When pyrochlore Hg2Mn2SF6 is calculated with r²SCAN+U, the bulk modulus K is 90 GPa. When Mn2Ir (Cmcm, #63) is calculated with r2SCAN, the bulk modulus K is 157 GPa. When Sr3Ga2N4 (C2/c, #15) is calculated with r2SCAN, the bulk modulus K is 98 GPa. When C14H20Cl2N4O4 (P-1, #2) is calculated with r²SCAN+rVV10, the bulk modulus K is 13 GPa. We ran r²SCAN+rVV10 on BaAs2 (Pc, #7) and found that its bulk modulus K is 38 GPa. We ran r²SCAN+rVV10 on CdIn2GeAs4 (I-42m, #121) and found that its bulk modulus K is 62 GPa. When AgZnTe2 (I-42d, #122) is calculated with r²SCAN+rVV10, the bulk modulus K is 50 GPa. When La2NiScS5 (Cmc21) is calculated with r2SCAN, the bulk modulus K is 82 GPa. We ran r2SCAN on Co4Ni8Pt (C2/m, #12) and found that its bulk modulus K is 218 GPa. We ran r2SCAN on Mn4ZnGaC2 (P-6m2, #187) and found that its bulk modulus K is 149 GPa. We ran r2SCAN on yttrium pentaphosphate (C2/c, #15) and found that its bulk modulus K is 62 GPa. We ran r²SCAN+rVV10 on C10H12N8S2Zn (C2/c, #15) and found that its bulk modulus K is 13 GPa. When Ba3Nb2O7 (I4/mmm) is calculated with r2SCAN, the bulk modulus K is 142 GPa. When V4GePN2 (P-6m2, #187) is calculated with r2SCAN, the bulk modulus K is 157 GPa. When Y6CrO12 (R-3, #148) is calculated with r2SCAN, the bulk modulus K is 155 GPa. When lithium peroxide (C2/m, #12) is calculated with r2SCAN, the bulk modulus K is 73 GPa. When Li2O2 (P63/mmc) is measured, the bulk modulus is 94.77 GPa (powder, synchrotron XRD in a diamond anvil cell to 57 GPa).